{"formula": "GaIn4AsSb4", "sg": "R3m", "xc": "PET-OMAD-S (machine-learned potential)", "remark": "without LO-TO splitting", "highest optical phonon frequency at Γ [cm⁻¹]": 208}
{"formula": "TiMoTaC3", "sg": "P3m1", "case": "-1% uniaxial strain along [0001]", "xc": "rSCAN", "calculated bandgap [eV]": 0.00}
{"formula": "B19 TiPd", "case": "-3.6% uniaxial strain along [100]", "experiment": "unstrained TiPd (Pm-3m): volume = 16.08 Å³/atom (diffraction)", "xc": "hybrid DFT (HSE06)", "cell volume per atom [Å^3/atom]": 15.2}
{"formula": "Ir7Co", "sg": "Fm-3m", "xc": "HSE03", "calculated bandgap [eV]": 0.00}